Computed values

Q: What does r²SCAN+rVV10 give for monoclinic TiSn₂S₄Se₂ [Cm, No. 8]?
A: The calculated widest band gap in the vicinity of the Fermi level is 0.290 eV and the calculated gap between the highest occupied and lowest unoccupied levels is 0.290 eV.

Task: estimate the DFT (PBE) result for the point defect Pt_{Li} (site 1 of 2) in rhombohedral Li₂TaNbO₆ [R3, No. 146] (1 in 8).
Answer: calculated widest band gap in the vicinity of the Fermi level 0.779 eV and calculated gap between the highest occupied and lowest unoccupied levels 0.000 eV

Task: estimate the PBE+D3 result for the point defect S_{Se} (3-fold site) in trigonal Bi₃Te₂Se [P3m1, No. 156] (25% S).
Answer: calculated widest band gap in the vicinity of the Fermi level 0.221 eV and calculated gap between the highest occupied and lowest unoccupied levels 0.221 eV

Task: estimate the HSE06@PBE result for trigonal WMoSeTe₃ [P3m1, No. 156].
Answer: calculated widest band gap in the vicinity of the Fermi level 1.088 eV and calculated gap between the highest occupied and lowest unoccupied levels 1.088 eV

Task: estimate the DFT (PBEsol) result for the point defect Cl_{O} (site 3 of 8) in monoclinic SnSiO₄ [P2₁, No. 4] (1 in 16).
Answer: calculated widest band gap in the vicinity of the Fermi level 2.707 eV and calculated gap between the highest occupied and lowest unoccupied levels 0.000 eV

Q: What does hybrid DFT (HSE06) give for the point defect V_{O} (q = 0) (next to 1 O, 2 Si and 1 Sn) in orthorhombic SnGeSi₂O₈ [Cmmm, No. 65] (24-atom cell)?
A: The calculated widest band gap in the vicinity of the Fermi level is 3.551 eV and the calculated gap between the highest occupied and lowest unoccupied levels is 3.551 eV.

Task: estimate the DFT (PBEsol) result for the point defect V_{Al} (q = 0) (site 3 of 6) in orthorhombic Al₈As₇Bi [Pmm2, No. 25] (32-atom cell).
Answer: calculated widest band gap in the vicinity of the Fermi level 0.458 eV and calculated gap between the highest occupied and lowest unoccupied levels 0.000 eV

Task: estimate the revPBE+D3(BJ) result for the point defect V_{Al} (q = 0) (site 1 of 3) in rhombohedral GaAl₅N₆ [R3, No. 146] (48-atom cell).
Answer: calculated widest band gap in the vicinity of the Fermi level 2.610 eV and calculated gap between the highest occupied and lowest unoccupied levels 0.693 eV

Task: estimate the DFT (PBEsol) result for the point defect V_{N} (q = 0) (site 1 of 5) in orthorhombic Sc₂In₂AlN₅ [Imm2, No. 44] (30-atom cell).
Answer: calculated widest band gap in the vicinity of the Fermi level 0.650 eV and calculated gap between the highest occupied and lowest unoccupied levels 0.000 eV

Task: estimate the DFT (PBE) result for the point defect Zn_{In} in hexagonal AlIn₂GaO₆ [P6̄m2, No. 187] (1 in 6).
Answer: calculated widest band gap in the vicinity of the Fermi level 1.679 eV and calculated gap between the highest occupied and lowest unoccupied levels 0.000 eV

Q: What does DFT (r2SCAN) give for cubic GaSc₃N₄ [P4̄3m, No. 215]?
A: The calculated widest band gap in the vicinity of the Fermi level is 2.456 eV and the calculated gap between the highest occupied and lowest unoccupied levels is 2.456 eV.

Q: What does LAK give for the point defect V_{Al} (q = 0) in MoSi2-type OsAl₂ (under -1.6% of biaxial strain in the (001) plane, 27-atom cell)?
A: The calculated widest band gap in the vicinity of the Fermi level is 0.520 eV and the calculated gap between the highest occupied and lowest unoccupied levels is 0.000 eV.

Task: estimate the AM05 result for the point defect Li_{Zn} in orthorhombic ZnGaAlO₄ [Imma, No. 74] (1 in 4).
Answer: calculated widest band gap in the vicinity of the Fermi level 3.610 eV and calculated gap between the highest occupied and lowest unoccupied levels 0.000 eV

Task: estimate the HSE06@PBE result for the point defect Oᵢ (q = 0) in orthorhombic Bi₂SO₅ [Aem2, No. 39] (32-atom cell).
Answer: calculated widest band gap in the vicinity of the Fermi level 2.808 eV and calculated gap between the highest occupied and lowest unoccupied levels 2.808 eV

Task: estimate the DFT (PBEsol) result for F substituting for O (next to 1 Sn and 1 Ti) in Ba2TiSnO6 [Amm2] (8.33% F).
Answer: calculated widest band gap in the vicinity of the Fermi level 1.448 eV and calculated gap between the highest occupied and lowest unoccupied levels 0.000 eV

In experiments on HfSiO4 (amorphous), the band gap is 6.0 eV.
Task: estimate the HSE06@PBE result for orthorhombic HfSiO₄ [Cmmm, No. 65].
Answer: calculated widest band gap in the vicinity of the Fermi level 3.776 eV and calculated gap between the highest occupied and lowest unoccupied levels 3.776 eV

Q: What does rSCAN give for the point defect Be_{Al} (site 3 of 3) in trigonal GaAlAs₂ [P3m1, No. 156] (1 in 12)?
A: The calculated widest band gap in the vicinity of the Fermi level is 1.369 eV and the calculated gap between the highest occupied and lowest unoccupied levels is 0.000 eV.

Q: What does HSE06@PBE give for a neutral Zn-on-Hg antisite in Hg2ZnTe3 [C2] (24-atom cell)?
A: The calculated widest band gap in the vicinity of the Fermi level is 0.860 eV and the calculated gap between the highest occupied and lowest unoccupied levels is 0.860 eV.

Q: What does HSE06@PBE give for monoclinic InGa₄AlN₆ [Cm, No. 8]?
A: The calculated widest band gap in the vicinity of the Fermi level is 2.780 eV and the calculated gap between the highest occupied and lowest unoccupied levels is 2.780 eV.

Experiment gives undoped Sr3Ti2O7 (I4/mmm) a band gap of 3.44 eV (powder, 295 K, diffuse reflectance).
Q: What does B3LYP give for the point defect V_{O} (q = 0) (site 3 of 3) in Ruddlesden–Popper Sr₃Ti₂O₇ (48-atom cell) (remark: doubtful: the moment doesn't fit the electron count, so bands are partly filled on this k-mesh)?
A: The calculated widest band gap in the vicinity of the Fermi level is 3.502 eV, the calculated gap between the highest occupied and lowest unoccupied levels is 0.000 eV, the total spin magnetic moment of the cell is 1 μB and the largest on-site spin moment is 0.159 μB.

Task: estimate the HSE06@PBE result for the point defect Sb_{Bi} (site 2 of 2) in triclinic Na₂AgBi₃S₆ [P1̄, No. 2] (1 in 6).
Answer: calculated widest band gap in the vicinity of the Fermi level 1.584 eV and calculated gap between the highest occupied and lowest unoccupied levels 1.584 eV

Task: estimate the PBE0@PBE result for the point defect Hᵢ (q = 0) in trigonal K₂PtF₆ [P3̄, No. 147] (27-atom cell).
Answer: calculated widest band gap in the vicinity of the Fermi level 3.847 eV, calculated gap between the highest occupied and lowest unoccupied levels 3.847 eV, total spin magnetic moment of the cell 1 μB and largest on-site spin moment 0.655 μB

Task: estimate the hybrid DFT (HSE06) result for the point defect Sr_{Ba} (site 1 of 2) in orthorhombic Ba₃HfTi₂O₉ [Pmm2, No. 25] (1 in 6).
Answer: calculated widest band gap in the vicinity of the Fermi level 3.691 eV and calculated gap between the highest occupied and lowest unoccupied levels 3.691 eV

Task: estimate the PBEsol+D3(BJ) result for Cl substituting for O (next to 3 Mg and 3 Zn) in Mg2ZnO3 [P-3m1] (1 in 12).
Answer: calculated widest band gap in the vicinity of the Fermi level 2.173 eV and calculated gap between the highest occupied and lowest unoccupied levels 0.000 eV